Cs4BeP2 (R-3m) was studied in GGA-PBEsol, where its average volume per atom equals 38.6 Å³/atom.
a HfZr2MoC4(010) slab (C2/m) (film 6.4 angstroms in thickness) was studied in r²SCAN, where its electron work function equals 3.56 eV.
a Fe5CoNi4(110) slab (P4/mmm) (film 5.2 angstroms in thickness) was studied in HSE12s (remark: doubtful: it includes the strain energy of another functional's geometry), where its surface energy γ equals 1.27 J m⁻².
Neutral H at an interstitial site in RaB2PbO6 (R-3) (40-site supercell) was studied in r2SCAN-L, where its total spin magnetic moment of the cell equals 1 Bohr magnetons and its max. atomic spin moment m_s equals 0.351 Bohr magnetons.
Zn substituting for Hg (site 2 of 2) in CdHgTe2 (P3m1) (1 in 8) was studied in HSE06 (remark: doubtful: it includes the strain energy of another functional's geometry), where its substitutional energy equals -0.58 eV.
WRu2Zn (P4/mmm) was studied in MACE-MPA-0 (machine-learned potential) (remark: without LO-TO splitting), where its highest phonon wavenumber at q = 0 (without LO–TO splitting) equals 213 cm-1.
Neutral Ar at an interstitial site in CaCu2SiS4 (I-42m) (32-site supercell) was studied in v2-sregTM, where its calculated largest energy gap near the Fermi level equals 1.605 eV and its calculated occupied-unoccupied gap equals 1.605 eV.
a SrAl(11-20) slab (R-3m) (film 8.9 angstroms in thickness) was studied in r²SCAN, where its electron work function equals 3.16 eV.
pyrite-type stannic oxide (Pa-3) was studied in DD-RSH-CAM, where its calculated largest energy gap near the Fermi level equals 3.602 eV and its calculated occupied-unoccupied gap equals 3.602 eV. Experiment gives SnO2 (rutile, P42/mnm) a band gap of 3.8 eV (powder, UV-vis-NIR diffuse reflectance).
Hf10MoWCu4 (Cmmm) was studied in MACE-MPA-0 (machine-learned potential) (remark: doubtful: it relaxed to a cell whose proportions differ from the given one's by over 8%), where its polycrystalline transverse sound velocity equals 1.388 km/s and its θ_D from elastic constants equals 175.7 K.
CdHgZn2Te4 (Cm) was studied in HSE06, where its average volume per atom equals 32.1 Å³/atom.
a HfTa2Nb2(0001) slab (R-3m) (film 9.5 angstroms in thickness) was studied in BEEF-vdW, where its electron work function equals 4.22 eV.
Within GGA-PBEsol, V7PbAl4C4 (Cm) (large pair separation) is found to have a near-Fermi-level density of states (DOS, window half-width ≈ 0.4 eV) of 0.618 states/eV per atom.
The (10-10) surface of CaScSe2 (R-3m) (3.4 Å film) was studied in r²SCAN, where its near-Fermi-level density of states (DOS, window half-width ≈ 0.2 eV) equals 0.764 states/eV per atom.
A neutral V vacancy (site 1 of 2) in CaHfV2O8 (I-4m2) (36-atom cell) was studied in TASK, where its total spin magnetic moment of the cell equals 3 Bohr magnetons and its max. atomic spin moment m_s equals 0.813 Bohr magnetons.
A neutral S-on-Ni antisite defect in FeCoNi4S8 (I-4m2) (28 atoms per supercell, pure elements as reference) was studied in MACE-MPA-0 (machine-learned potential), where its defect formation enthalpy ΔH_f equals 2.33 eV.
Within r²SCAN, Mg4NiB15 (Cm) (middle dopant–dopant configuration) is found to have an a-axis length of 10.28 angstrom, a unit-cell parameter b of 8.897 angstrom, a unit cell dimension c of 9.464 angstrom and a shortest Ni–Ni distance of 2.571 angstrom.
Within HSE06, Cs3RbCu2P2 (Pm) is found to have an a-axis length of 6.383 angstrom, a unit-cell parameter b of 6.309 angstrom and a unit cell dimension c of 6.945 angstrom.
Within HSE06, Si substituting for Ge in PuGe3 (Pm-3m) (16.7% Si) (remark: not the ground state; doubtful: the cells may be in different spin or electronic states, so their differences needn't come from the stated change) is found to have a near-Fermi-level density of states (DOS, window half-width ≈ 0.4 eV) of 0.474 states/eV per atom, a spin polarisation of the electronic states near the Fermi level of 9.34 %, a total spin magnetic moment of the cell of 9.994 Bohr magnetons and a max. atomic spin moment m_s of 4.785 Bohr magnetons.
Within SOGGA, a Sb substitutional on Ge in ScZnGe (P63/mmc) (1 of 12 replaced) is found to have a near-Fermi-level density of states (DOS, window half-width ≈ 0.4 eV) of 0.279 states/eV per atom.
Nb6CuAsP (P-6) was studied in MS-PBEl, where its formation enthalpy equals -0.40 eV/atom.
Within WC, a Pt substitutional on Au (next to 10 Au and 2 Ni) in NiAu7 (Fm-3m) (1 of 28 replaced) (remark: doubtful) is found to have a near-Fermi-level density of states (DOS, window half-width ≈ 0.4 eV) of 0.552 states/eV per atom.
Within HSE06, the (010) surface of SnGeSi (Imma) (6.3 Å film, hydrogen-capped) is found to have a calculated minimum direct energy gap of 0.915 eV.
ScPO3 (R3m) was studied in HSE06, where its calculated band gap equals 5.03 eV.
Within r²SCAN, an In substitutional on Sn in ζ′-Au5Sn (1 of 4 replaced) (remark: doubtful: the k-mesh, or the interpolation on it, may be too coarse) is found to have an a-axis length of 5.133 angstrom and a unit cell dimension c of 14.46 angstrom.
Within LDA, PbSn5Se2S4 (C2) (remark: doubtful: it includes the strain energy of another functional's geometry) is found to have an enthalpy of mixing ΔH_mix from the C2/m end members PbSn5Se6 and PbSn5S6 of 5.664 meV per atom.
Zr2Fe2Cu (C2/c) was studied in PET-OMat-S (machine-learned potential), where its formation enthalpy equals -0.11 eV/atom.
Within HSE06, the (100) surface of Co4PtNi8 (C2/m) (11.7 Å film) (remark: doubtful: it includes the strain energy of another functional's geometry) is found to have a surface energy γ of 1.66 J m⁻².
Ba2ZrTiO6 (Fm-3m) was studied in GGA-PBEsol, where its calculated largest energy gap near the Fermi level equals 2.386 eV and its calculated occupied-unoccupied gap equals 2.386 eV. As measured, Ba2ZrTiO6 (alloy, Pm-3m) has a band gap of 3.3 eV (diffuse reflectance).
a Sc2Pd3Sn2(11-20) slab (R3m) (film 9.1 angstroms in thickness) was studied in GGA-PBEsol, where its near-Fermi-level density of states (DOS, window half-width ≈ 0.2 eV) equals 0.759 states/eV per atom.
Within SevenNet-l3i5 (machine-learned potential), a Cr substitutional on Mn in MnFePt3Ni3 (P-4m2) (1 of 4 replaced) is found to have a substitutional energy of 0.54 eV.
A Sr substitutional on La in Cs2LaLuS4 (P-3m1) (1 of 4 replaced) was studied in r²SCAN, where its substitutional energy equals 2.78 eV.